formula; space group; case; functional; volume per atom [Å3/atom]; lab value
CdGeAs2; #40; -; MACE-MPA-0 (machine-learned potential); 27.0; -
CsKCu2C4; P4/mmm; +1.5% biaxial strain in the (001) plane; DFT-PBEsol; 26.1; -
LaCuSO; #160; -; MACE-MPA-0 (machine-learned potential); 22.9; LaCuSO (P4/nmm): volume = 17.00 Å³/atom (diffraction)
TiN2O6F2; #164; -; SevenNet-0+D3(BJ) (machine-learned potential); 11.7; -
La3YAu4Si4; C2/m; -; DFT-r2SCAN; 22.7; -
ordered TiCo2Sn0.75Si0.25; #166; -; DFT-r2SCAN; 13.3; -
C3H3BrN2O3; #11; +1% biaxial strain in the (100) plane; MACE-MPA-0+D3(BJ) (machine-learned potential); 13.4; -
bcc Ta; -; -; DFT-PBEsol; 17.7; volume = 18.06 Å³/atom (diffraction)